Calculated properties

When Si-II is calculated with GFN1-xTB (tight binding), the D(E) averaged from about 0.2 eV below to about 0.2 eV above EF is 0.537 states/eV per atom, the avg. Fermi velocity vF is 8.022 10⁵ m/s, the GH is 67.71 GPa, the Hill-averaged Young's modulus is 170.9 GPa and the total energy with respect to the R-3 structure is 219.3 meV atom⁻¹. In experiments on Si (Fd-3m), the shear modulus is 66.2 GPa and the Young's modulus is 160 GPa (roughly).
When TiNb (space group Cmmm) is calculated with WC, the D(E) averaged from about 0.2 eV below to about 0.2 eV above EF is 1.655 states/eV per atom and the avg. Fermi velocity vF is 3.718 10⁵ m/s.
We ran DFT (PBEsol) on Sn3Ge (space group C2/c) (ε_biax = -3.6% in the (001) plane) and found that its D(E) averaged from about 0.2 eV below to about 0.2 eV above EF is 0.503 states/eV per atom and its mean in-plane stress (negative in compression) is -3.463 GPa.
We ran DFT (r2SCAN) on LiBaTiH6 (space group F-43m) and found that its D(E) averaged from about 0.2 eV below to about 0.2 eV above EF is 0.697 states/eV per atom, its spin polarisation near the Fermi level is 100 % and its maximum spin magnetic moment on a single atom is 0.783 Bohr magnetons.
We ran DFT (PBE) on PtCu3 (space group P-6m2) and found that its D(E) averaged from about 0.2 eV below to about 0.2 eV above EF is 0.344 states/eV per atom and its avg. Fermi velocity vF is 8.415 10⁵ m/s.
When AgIn2Sn2 (space group I4/mmm) (-1% axial strain in the [110] direction) is calculated with PBE+D3(BJ), the D(E) averaged from about 0.2 eV below to about 0.2 eV above EF is 0.411 states/eV per atom.
We ran vdW-DF-C09 on Hf2ZrWC4 (space group C2/m) and found that its D(E) averaged from about 0.2 eV below to about 0.2 eV above EF is 0.305 states/eV per atom.
We ran PW91 on V2SnSiH2 (space group Pmm2) (lattice fixed to that of V2SnGeH2) and found that its D(E) averaged from about 0.2 eV below to about 0.2 eV above EF is 0.505 states/eV per atom.
We ran DFT (PBE) on TaC (space group F-43m) (+6.75% shear, axes [001] and [110]) and found that its D(E) averaged from about 0.2 eV below to about 0.2 eV above EF is 0.380 states/eV per atom, its avg. Fermi velocity vF is 6.624 10⁵ m/s, its E_strain is 17.36 meV atom⁻¹ and its shearing stress is 5.709 GPa.
We ran DFT (PBEsol) on SnGe (space group P63mc) (remark: doubtful) and found that its D(E) averaged from about 0.2 eV below to about 0.2 eV above EF is 0.042 states/eV per atom.
We ran DFT (PBEsol) on RuSi2 (space group Fm-3m) (lattice fixed to that of CoSi2) and found that its D(E) averaged from about 0.2 eV below to about 0.2 eV above EF is 0.576 states/eV per atom, its avg. Fermi velocity vF is 6.660 10⁵ m/s, its elastic modulus C11 is 346.0 GPa, its elastic modulus C12 is 385.0 GPa and its elastic modulus C44 is -36.83 GPa.
When a sheet of NbSn2SSe5 is calculated with rev-vdW-DF2, the D(E) averaged from about 0.2 eV below to about 0.2 eV above EF is 0.225 states/eV per atom.
When BiInAsSb (space group R3m) (on the lattice of BiAlAsSb) is calculated with DFT (PBE), the D(E) averaged from about 0.2 eV below to about 0.2 eV above EF is 0.594 states/eV per atom.
When Ti2N (space group I41/amd) (lattice fixed to that of Mo2N) is calculated with DFT (PBE), the D(E) averaged from about 0.2 eV below to about 0.2 eV above EF is 0.592 states/eV per atom.
We ran revPBE on LaPtNiSi2 (space group I4mm) and found that its D(E) averaged from about 0.2 eV below to about 0.2 eV above EF is 0.461 states/eV per atom.
When Fe2Pt3PdNi2 (space group Pmm2) (-2.4% axial strain in the [001] direction) is calculated with DFT (r2SCAN), the D(E) averaged from about 0.2 eV below to about 0.2 eV above EF is 0.621 states/eV per atom, the spin polarisation near the Fermi level is -45.92 % and the maximum spin magnetic moment on a single atom is 3.400 Bohr magnetons.